LiAgCl2 (P-4m2), neutral Cl vacancy, 32-atom cell; r²SCAN+D4; net spin magnetisation per cell 1 Bohr magnetons; largest local magnetic moment (spin contribution) 0.140 Bohr magnetons
CaAg2Ga2 (P4/nmm), neutral N interstitial, 30-atom cell; SOGGA; electronic density of states near the Fermi level (within about 0.4 eV) 0.398 states/eV per atom
V6Au (R-3), (10-10) surface, 9.7 Å film; HSE06; work function φ 4.3 eV
Zr2TiS2Se4 (P3m1), neutral Zr antisite on the Se site (Zr_Se) (site 2 of 4), vs. pure elements, 36 atoms/cell; LDA (remark: doubtful: it includes the strain energy of another functional's geometry); E_form 2.0 eV
HfAl, thin film exposing the (110) face, approximately 12 Å thick; LDA; work function φ 3.5 eV
TlAlI4 (P21/c), I-site Te (Te_I) (site 1 of 4), 1 of 16 replaced; HSE06; lattice constant a 8.515 angstrom; unit-cell edge length b 8.345 angstrom; cell length c 16.37 angstrom; average distance from the impurity site to its closest neighbour 2.588 angstrom; ΔV/V (per-atom volumes) 2.736 %
Nb2WSi6 (C222), neutral Nb-site vacancy (V_Nb), cell size N_atoms = 36; r2SCAN; average outward movement of the atoms coordinating the defect site -0.091 angstrom; maximum displacement of a host atom from its unrelaxed position 0.164 angstrom
FeRh2Co(100) surface (I-4m2), d_slab = 7.3 Å; BLYP; work function φ 4.2 eV
M-YTaO4; LDA; computed largest Eg near the Fermi energy 3.979 eV; computed energy gap between occupied and unoccupied states 3.979 eV [measured: optical gap = 5.0 eV (single crystal, absorption edge from Tauc plots of polarized transmittance)]
In5Ga2AlN8 (P3m1), In-site Zn (Zn_In) (site 1 of 5), 1 of 20 replaced; HSE06 (remark: doubtful: a missing or small moment may come from starting with too little spin, or none); computed energy gap between occupied and unoccupied states 0.000 eV
hexagonal Na3P (P63/mmc); r2SCAN; computed minimum direct band gap 1.015 eV
CaMg3Zn(010) surface (P21/m), d_slab = 8.5 Å; r2SCAN (remark: doubtful); electronic density of states near the Fermi level (within about 0.2 eV) 0.455 states/eV per atom